[r2SCAN] CuAl2-type Ta2Ni [I4/mcm], -2% biaxial strain in the (100) plane: mean density of states in a window of roughly ±0.2 eV centred on EF = 0.836 states/eV per atom, E_strained − E_unstrained = 14.99 meV/atom, average in-plane normal stress (+ tensile, − compressive) = -7.987 GPa
[LDA+SOC] MgSc2Pd3 [P4/mmm, #123]: mean density of states in a window of roughly ±0.2 eV centred on EF = 0.531 states/eV per atom
[v2-sregTM] Mo4Rh3Pt [Fmm2, #42]: mean density of states in a window of roughly ±0.2 eV centred on EF = 0.647 states/eV per atom
[r2SCAN+rVV10] NiSi2 [Fm-3m, #225], -1.5% biaxial strain in the (110) plane: mean density of states in a window of roughly ±0.2 eV centred on EF = 0.270 states/eV per atom, ⟨vF⟩ = 6.411 10⁵ m/s, free-carrier plasma energy averaged over all directions = 5.377 eV, directionally averaged resistivity–mean free path product = 13.54 10⁻¹⁶ Ω m², E_strained − E_unstrained = 5.666 meV/atom, average in-plane normal stress (+ tensile, − compressive) = -4.567 GPa; vs lab value: unstrained NiSi2 (Fm-3m): plasma energy = 4.6 eV
[WC+SOC] HfTaIn4 [P4/mmm, #123], +1% biaxial strain in the (001) plane: mean density of states in a window of roughly ±0.2 eV centred on EF = 0.492 states/eV per atom
[HSE12s] YIn2Al [P4/mmm] (remark: doubtful): mean density of states in a window of roughly ±0.2 eV centred on EF = 0.463 states/eV per atom, ⟨vF⟩ = 5.503 10⁵ m/s
[r2SCAN] Sc4AsSb2Bi [P2/m, #10], -3.6% biaxial strain in the (001) plane: mean density of states in a window of roughly ±0.2 eV centred on EF = 0.166 states/eV per atom, E_strained − E_unstrained = 24.34 meV/atom, average in-plane normal stress (+ tensile, − compressive) = -4.543 GPa
[WC] TaAgAl [I4mm]: mean density of states in a window of roughly ±0.2 eV centred on EF = 0.499 states/eV per atom, ⟨vF⟩ = 3.977 10⁵ m/s
[HSE06] rock-salt InSe [Fm-3m, #225], +3% uniaxial strain along [001], other dimensions held: mean density of states in a window of roughly ±0.2 eV centred on EF = 0.409 states/eV per atom, ⟨vF⟩ = 9.638 10⁵ m/s, E_strained − E_unstrained = 4.505 meV/atom, longitudinal stress in uniaxial tension (+) or compression (−) = 1.717 GPa
[r2SCAN+SOC] Sb3Te2 [R-3m]: mean density of states in a window of roughly ±0.2 eV centred on EF = 0.540 states/eV per atom
[HISS] SnSi4C [Imm2, #44], at 8 GPa: mean density of states in a window of roughly ±0.2 eV centred on EF = 0.034 states/eV per atom
[BEEF-vdW] Cd3IrAu2 [P4/mmm, #123]: mean density of states in a window of roughly ±0.2 eV centred on EF = 0.445 states/eV per atom